Q: What does PBEsol give for a neutral copper-site vacancy (site 1 of 2) in intermetallic PdCu<sub>3</sub> (No. 123) (-2% biaxial strain in the (001) plane, 32-atom supercell)?
A: The mean outward shift of the defect site's first shell of neighbours is -0.020 Å and the largest shift of a host atom is 0.054 Å.

Q: What does HSE03 give for the (11-20) surface of Pb2SnS2Te (P3m1) (4.3 Å film)?
A: The ionization energy is 4.9 eV.

Task: estimate the PBEsol result for a neutral Ga-on-Al antisite in Ga3AlN2As2 (Cmm2) (32-atom cell, from the pure elements).
Answer: defect formation energy 0.9 eV

Task: estimate the PBEsol result for the (100) surface of CoSb2O6 (P42/mnm) (7.0 Å film).
Answer: mean distance to the nearest neighbour 1.963 Å, distance between the film's outermost nuclei 6.664 Å and shortest distance between two atoms 1.929 Å

Task: estimate the PBEsol result for the (11-20) surface of AlCu (R-3m) (8.2 Å film).
Answer: work function 4.5 eV

Q: What does AM05 give for a neutral O vacancy (next to 1 Ge and 2 Sn) in Sn2GeSiO8 (Cmmm) (24-atom cell)?
A: The computed widest gap near the Fermi level is 1.517 eV and the computed gap between filled and empty levels is 1.517 eV.

Task: estimate the HSE06 result for a (11-20)-oriented surface of Ga<sub>3</sub>SbAs<sub>2</sub> (No. 156) (8.4 Å thick film).
Answer: computed band gap 1.5 eV

Q: What does PBE give for a (001)-oriented surface of barium silicide (BaSi) (No. 63) (6.2 Å thick film)?
A: The work function is 2.7 eV.

Task: estimate the PBEsol result for the (010) surface of Nb2WMo2 (Fmm2) (9.1 Å film) (remark: doubtful: it includes the strain energy of another functional's geometry).
Answer: surface energy 3.1 J/m2

Q: What does LDA give for the (100) surface of ZrTiSi2 (Pmn21) (5.6 Å film)?
A: The density of states within about 0.2 eV of the Fermi level is 0.538 states/eV per atom.

Q: What does SevenNet-0 (machine-learned potential) give for jacobsite (MnFe<sub>2</sub>O<sub>4</sub>) (remark: not the ground state)?
A: The volume is 12 Å³/atom.
Measurements on MnFe2O4 (Fd-3m) find a volume of 10.96 Å³/atom (diffraction).

Task: estimate the PBEsol result for Pt<sub>4</sub>GeSi (No. 12).
Answer: density of states within about 0.2 eV of the Fermi level 0.254 states/eV per atom

Task: estimate the PBE result for the (001) surface of FeB-type HfSi (Pnma) (5.2 Å film).
Answer: mean distance to the nearest neighbour 2.564 Å, distance between the film's outermost nuclei 4.256 Å and shortest distance between two atoms 2.421 Å

Q: What does PBEsol give for a (11-20)-oriented surface of AgHF<sub>2</sub> (No. 166) (9.3 Å thick film)?
A: The distance between the film's outermost nuclei is 7.308 Å and the shortest distance between two atoms is 1.141 Å.

Q: What does PBE give for TaNbC2 (P-6m2)?
A: The volume is 13 Å³/atom.

Q: What does PBE give for the (001) surface of YP (Fm-3m) (22.4 Å film) (remark: doubtful: it includes the strain energy of another functional's geometry)?
A: The surface energy is 0.7 J/m2.